Computed values

At the GGA-PBE level, orthorhombic PdSi (Pmmn, No. 59) (pressurized to 8 GPa) shows a lattice parameter a of 3.341 Å, a cell parameter along the b axis of 3.323 Å, a lattice parameter c of 5.001 Å, a density of 8.046 g/cm^3, an average nearest-neighbor distance of 2.452 Å and an avg. NN distance at the Pd site (10 neighbors) of 2.660 Å. In experiments on PdSi (Pnma) at ambient pressure, the density is 7.69 g/cm³.
According to PBE+D3(BJ), a 2D sheet of ordered GaSe0.5S0.5 (in-plane strain: +1%, biaxial) (remark: doubtful) has an ionization potential (IP) of 6.1 eV.
According to GGA-PBEsol, Hf3Zr3Al6C10 (P3m1) has a density of states within about 0.4 eV of the Fermi energy of 0.091 states/eV per atom.
At the LDA level, a 2D sheet of Sn3Se5S (in-plane strain: +2%, biaxial) shows a calculated lowest direct bandgap of 1.072 eV.
At the PET-MAD-S 1.6 (machine-learned potential) level, cubic V4N (Pm-3m, No. 221) (remark: without LO-TO splitting) shows a highest-frequency Γ mode without LO–TO splitting of 700 cm^-1.
According to revTPSS, monoclinic TaNi3GeSi3 (Pm, No. 6) (biaxially strained by +1.5% in the (001) plane, cell otherwise fixed) has a density of states within about 0.2 eV of the Fermi energy of 0.423 states/eV per atom, an E(ε) − E(0) of 5.161 meV/atom and a mean biaxial stress (tension positive) of 5.359 GPa.
At the r²SCAN level, TaWN2 (P3m1) shows a lattice parameter a of 3.053 Å, a lattice parameter c of 6.172 Å, a density of 13.09 g/cm^3, an average nearest-neighbor distance of 1.969 Å, a minimum first-shell coordination distance d_min of Ta of 1.977 Å and a largest Ta–ligand distance in the first coordination shell of 2.073 Å.
At the GGA-PBEsol level, SnSiGe2 (Fmm2) (+3% biaxial strain in the (001) plane) shows a volume of 27 Å^3/atom.
At the PET-MAD-S 1.6 (machine-learned potential) level, trigonal Zn3SeTe2 (P-3m1, No. 164) shows a ΔE_f of -0.3 eV per atom.
According to r²SCAN, rhombohedral CrMoCSi (R3m, No. 160) has a ΔE_f of 0.0 eV per atom.
At the GGA-PBE level, orthorhombic WHf3O8 (Cmmm, No. 65) (constrained to the WTi3O8 lattice) (remark: doubtful) shows a density of states within about 0.4 eV of the Fermi energy of 0.414 states/eV per atom.
At the CHGNet 0.3.0 (machine-learned potential) level, a 2D sheet of ordered AlSe0.5S0.5 (constrained to the Ga2SeS lattice) shows a wavenumber of the lowest-lying optical phonon at the Brillouin zone centre (negative if imaginary) of 45.58 cm^-1.
At the HSE06@PBE level, rhombohedral K3Au3Sb2 (R-3m, No. 166) (under uniaxial strain of -1.5% in the [0001] direction) shows a calculated energy gap of 1.5 eV.
According to GGA-PBEsol, orthorhombic Zn4S2SeTe (Pmm2, No. 25) (-3% (010) biaxial strain) (remark: without LO-TO splitting) has a highest-frequency Γ mode without LO–TO splitting of 317 cm^-1.
According to GLLB-SC, rhombohedral SrZnSeTe (R3m, No. 160) has a calculated lowest direct bandgap of 2.199 eV.
At the GGA-PBE level, orthorhombic PrV3Cr (Pbcm, No. 57) shows a ΔE_f of 0.5 eV per atom.
At the PBE+U level, BaNiF4 (Cmc21) shows a volume of 15 Å^3/atom. In the lab, BaNiF4 (Cmc21) shows a volume of 14.59 Å³/atom (296 K, diffraction).
According to LDA, rhombohedral CoNi3Si8 (R-3m, No. 166) (under +2.25% shear between [1-100] and [11-20]) has a density of states within about 0.4 eV of the Fermi energy of 0.206 states/eV per atom, an E(ε) − E(0) of 1.686 meV/atom and a shear stress τ of 1.955 GPa.
According to GGA-PBE, orthorhombic TiWO5 (Pmm2, No. 25) (under uniaxial strain of -0.8% in the [010] direction) has an E(ε) − E(0) of 0.647 meV/atom and a uniaxial stress σ (positive in tension) of -1.663 GPa.
According to GGA-PBEsol, hexagonal HfTaN2 (P-6m2, No. 187) (pressurized to 8 GPa) has a density of states within about 0.2 eV of the Fermi energy of 0.311 states/eV per atom and a mean carrier speed at the Fermi energy of 5.089 10⁵ m/s.
At the GGA-PBE level, In6SbAs2P3 (P31m) (remark: without LO-TO splitting) shows a highest-frequency Γ mode without LO–TO splitting of 292 cm^-1.
According to CHGNet 0.3.0 (machine-learned potential), RuIr (P-6m2) (-1.2% biaxial strain in the (0001) plane) has a volume of 14 Å^3/atom.
At the GGA-PBEsol level, tetragonal Sr2SbCl (P4/mmm, No. 123) shows a ΔE_f of -1.5 eV per atom.
At the HSE06@PBE level, stishovite (SiO2) (P42/mnm, No. 136) (under uniaxial strain of +1.2% in the [110] direction) shows a calculated lowest direct bandgap of 7.046 eV. Experiment gives unstrained SiO2 (P42/mnm) an optical gap of 8.75 eV (single crystal, 290 K, optical absorption threshold).
At the GGA-PBEsol level, SnCdS2 (P4/mmm) (+2% uniaxial strain along [100]) shows a volume of 22 Å^3/atom.
According to GGA-PBE, TiVCu2 (Pmm2) has a density of 6.886 g/cm^3, an average nearest-neighbor distance of 2.602 Å, a lattice parameter a of 2.637 Å, a cell parameter along the b axis of 4.558 Å, a lattice parameter c of 4.532 Å and an avg. NN distance at the V site (12 neighbors) of 2.678 Å.
According to r²SCAN, tetragonal TaGe2 (I4/mmm, No. 139) (pressurized to 3 GPa) has a density of states within about 0.2 eV of the Fermi energy of 0.253 states/eV per atom and a mean carrier speed at the Fermi energy of 8.529 10⁵ m/s.
According to optB88-vdW, trigonal W3SnS5Se3 (P3m1, No. 156) (under uniaxial strain of -4.5% in the [11-20] direction) has a density of states within about 0.4 eV of the Fermi energy of 0.180 states/eV per atom.
At the GGA-PBE level, Ni2Cu3 (C2/m) (-2.4% biaxial strain in the (001) plane) shows an E(ε) − E(0) of 10.50 meV/atom and a mean biaxial stress (tension positive) of -6.147 GPa.
According to GGA-PBE, tetragonal AgIn2Ge2 (I41/amd, No. 141) has a lattice parameter a of 4.908 Å, a lattice parameter c of 19.83 Å, a density of 6.713 g/cm^3 and an average nearest-neighbor distance of 2.826 Å.
At the GGA-PBE level, hexagonal-diamond Ge (P63/mmc) (remark: without LO-TO splitting) shows a highest-frequency Γ mode without LO–TO splitting of 276 cm^-1. Measurements on it find a highest zone-centre phonon of 299 cm⁻¹ (4-layer polytype, powder, Raman).
At the MACE-MPA-0 (machine-learned potential) level, tetragonal SiZr2GeO8 (P-4m2, No. 115) shows a ΔE_f of -2.5 eV per atom.